Zr4CO (P2/m) by HSEsol → atomic volume 16.2 Å³/atom
Te2O3F2 (P-1) by rVV10 → lowest zone-center optical phonon frequency (negative if imaginary) 69.70 1/cm
SiTe2 (Ibam), -1.5% biaxial strain in the (001) plane by r2SCAN+D3(BJ) → atomic volume 33.7 Å³/atom
CaTi2O4-type magnesium aluminate, +2.25% uniaxial strain along [100] by DFT-HSE06 → calculated minimum direct band gap 6.990 eV
Al2GeTe (I-42d) by PET-OMAD-S (machine-learned potential) → atomic volume 26.5 Å³/atom
Li2TeBr4I2 (I4/m) by r2SCAN-L (remark: doubtful: it includes the strain energy of another functional's geometry) → ΔE_f -0.88 eV per atom
MgZn5O6 (P-3m1), at 12 GPa by DFT-r2SCAN → static dielectric constant ε_0 16.0
Zn2SnO4 (zinc orthostannate) (I41/amd), at 9 GPa by DFT-PBEsol (remark: doubtful) → average ε_∞ 5.467, long-wavelength refractive index n_∞ averaged over polarisation directions 2.338 [measured: Zn2SnO4 (Fd-3m): electronic permittivity = 4.06 (film, optical reflectance); Zn2SnO4 (Fd-3m) at ambient pressure: refractive index = 2]
Li2SiSSe2 (Cmc21) by PBEsol+D3 → ΔE_f -0.95 eV per atom
HfZn3 intermetallic (P4/mmm) by DFT (LDA) → lowest zone-center optical phonon frequency (negative if imaginary) 121.2 1/cm
Y6Pd2LiAg3 intermetallic (I4mm) by MACE-MPA-0 (machine-learned potential) → K_0 60 GPa
Li3As (lithium arsenide) (P63/mmc) by PET-OMat-S (machine-learned potential) → atomic volume 16.1 Å³/atom [measured: volume = 16.27 Å³/atom (diffraction)]